{"compound": "ScGaAl₂N₄", "space_group": "Cmmm", "system": "+1% equibiaxial strain in (100)", "method": "r2SCAN", "remark": "without LO-TO splitting", "ω_max(Γ) [cm-1]": 748}
{"compound": "Ti₄ZnCoN₂", "space_group": "Amm2", "system": "+2.4% equibiaxial strain in (010)", "method": "PET-OMat-S (machine-learned potential)", "remark": "without LO-TO splitting", "ω_max(Γ) [cm-1]": 599}
{"compound": "CaLaAg2", "space_group": "Fm-3m", "method": "PET-OMAD-S (machine-learned potential)", "enthalpy of formation [eV atom⁻¹]": -0.29}
{"compound": "Sr₃Mg₂CoO₆", "space_group": "C2", "method": "SCAN+rVV10", "remark": "doubtful: it includes the strain energy of another functional's geometry", "enthalpy of formation [eV atom⁻¹]": -2.69}
{"compound": "alpha-titanium", "space_group": "P6₃/mmc", "lab value": "volume 17.66 Å³/atom (diffraction)", "method": "r2SCAN", "average volume per atom [Å^3/atom]": 17.3}
{"compound": "MgZn3O4", "space_group": "Cmmm", "method": "rigid-ion Morse (force field)", "average volume per atom [Å^3/atom]": 9.2}
{"compound": "K2MgGeSe4", "space_group": "I-42m", "method": "SevenNet-0 (machine-learned potential)", "incompressibility [GPa]": 18}
{"compound": "WPtRh", "space_group": "I4mm", "method": "vdW-DF3-opt1", "DOS within ~0.2 eV of EF [states/eV per atom]": 0.743, "average electron speed at the Fermi level [10⁵ m/s]": 5.110}